SCAN predicts that SrAl2Si2 (space group P-3m1) has a volume of 22.5 Å³/atom.
PET-OMat-S (machine-learned potential) predicts that monoclinic VNbAs2Cl2 (space group P2/m) (ε_biax = +3% in the (010) plane) has a volume of 22.0 Å³/atom.
PET-OMat-S (machine-learned potential) gives monoclinic NaLiV2O6 (space group C2/c) a volume of 14.4 Å³/atom. Experimentally, NaLiV2O6 (C2/c) has a volume of 13.27 Å³/atom (diffraction).
PBEsol predicts that tetragonal ZrSnS4 (space group P-4m2) (under 2 GPa) has a volume of 20.5 Å³/atom.
MACE-MPA-0 (machine-learned potential) gives rhombohedral ZnCdGaSc3O8 (space group R3m) a volume of 12.5 Å³/atom.
MACE-MPA-0 (machine-learned potential) predicts that L12 Fe3Pd (space group Pm-3m) has a volume of 13.0 Å³/atom. When Fe3Pd (Pm-3m) is measured, the volume is 13.91 Å³/atom (diffraction).
PBEsol gives trigonal GaAlNP (space group P3m1) (+2.4% uniaxial deformation along [11-20]) a volume of 15.6 Å³/atom.
PBEsol gives Fe3Co2 (space group I4/mmm) (+1.5% biaxial strain in the (001) plane) a volume of 11.1 Å³/atom.
PBE gives cubic antimony (Sb) (space group Pm-3m) (under 0.5 GPa) a volume of 29.9 Å³/atom. Experimentally, Sb (Pm-3m) at ambient pressure has a volume of 31.55 Å³/atom (diffraction).
PBE predicts that Hf5C2N3 (space group C2/m) (-1.5% biaxial strain in the (001) plane) has a volume of 11.8 Å³/atom.
r2SCAN gives hexagonal TiMoCo6 (space group P-6m2) a volume of 11.1 Å³/atom.
LDA predicts that cubic V2GaO4 (space group Fd-3m) (ε_biax = -1% in the (110) plane) has a volume of 9.6 Å³/atom.
SevenNet-0 (machine-learned potential) gives 2H-LiNbS2 (space group P6_3/mmc) a volume of 16.0 Å³/atom. In experiments on it, the volume is 15.49 Å³/atom (diffraction).
PBE+U gives tetragonal Cs2CuNiF6 (space group P4/mmm) a volume of 15.4 Å³/atom.
MACE-MPA-0 (machine-learned potential) gives monoclinic TiSiN2O (space group Cc) a volume of 14.4 Å³/atom.
PET-OMat-S (machine-learned potential) predicts that Nb2MoRu9 (space group P4/mmm) (-4.5% biaxial strain in the (110) plane) has a volume of 13.9 Å³/atom.